DFT results

* MgZnI4 [P2/m], sheet, 1 layer: HSE06@PBE calculated VBM–CBM gap 3.0 eV
* orthorhombic HfSi2C3 [Cmc2_1], (110) surface plane, 14.9 Å slab: HSEsol calculated VBM–CBM gap 1.0 eV
* cubic aluminum phosphide, (110) surface plane, 7.7 Å slab: PBE calculated VBM–CBM gap 1.5 eV [lab value: bulk AlP (cubic, F-43m): band gap 2.42 eV]
* rhombohedral ordered AlAs0.125P0.375Sb0.5 [R3m]: HSE03 calculated VBM–CBM gap 0.9 eV
* tetragonal WTaGeSi3 [P4mm]: PBE calculated VBM–CBM gap 0.0 eV
* trigonal AgCrTe2 [P-3m1]: HSE06 calculated VBM–CBM gap 0.0 eV
* Pd2TeSe3 [P21]: HSEsol calculated VBM–CBM gap 0.0 eV
* ordered Hf0.5Zr0.5SnSe4, ultrathin sheet: PBE calculated VBM–CBM gap 0.0 eV
* orthorhombic calcium magnesium silicide [Pnma], (010) surface plane, 11.0 Å slab: HSE06 calculated VBM–CBM gap 0.5 eV [lab value: bulk CaMgSi (Pnma): band gap 0.26 eV (photoemission)]
* GaInAsSb [R3m], (11-20) surface, 6.6 Å film: PBE calculated VBM–CBM gap 0.2 eV
* Ruddlesden-Popper Ba2SnO4 [I4/mmm], (001) surface, 6.6 Å film: HSE06@PBE calculated VBM–CBM gap 3.7 eV
* Ga4Se3S [Cm]: HSE06@PBE calculated VBM–CBM gap 1.9 eV
* scheelite-type lead molybdate, (001) surface plane, 6.0 Å slab: HSE06@PBE calculated VBM–CBM gap 4.4 eV
* NaCl-type zinc selenide: PBEsol calculated VBM–CBM gap 0.0 eV [lab value: ZnSe (phase not stated): band gap 2.7 eV (300 K, direct; zincblende and wurtzite not distinguished)]
* Si2GeSn [R3m]: LDA (remark: doubtful: so small a gap may close between the k-points) calculated VBM–CBM gap 0.0 eV
* orthorhombic W3PdGe2Si3 [Fmm2]: PBE calculated VBM–CBM gap 0.0 eV
* monoclinic ordered Zr0.25Ti0.75SO [Cm]: PBEsol calculated VBM–CBM gap 1.0 eV
* silver chloride, (001)-oriented film, thickness ≈ 11 Å, Li substituted for the outermost Ag: PBE0@PBE calculated VBM–CBM gap 4.3 eV
* V2AlB2 [Cmmm]: r2SCAN calculated VBM–CBM gap 0.0 eV
* LaYTaNbO8 [C2]: HSE06@PBE calculated VBM–CBM gap 5.7 eV
* tetragonal TiAu2 [I4/mmm], (110) surface plane, 4.8 Å slab: LDA calculated VBM–CBM gap 0.0 eV
* orthorhombic ordered TaW0.5Mo1.5 [Amm2], (010) surface plane, 9.2 Å slab: PBE calculated VBM–CBM gap 0.0 eV
* tetragonal InAl2PAs2 [I-4m2]: HSE06@PBE calculated VBM–CBM gap 2.0 eV
* rhombohedral ordered LiTa0.5Nb0.5S3 [R3]: MS2 calculated VBM–CBM gap 1.0 eV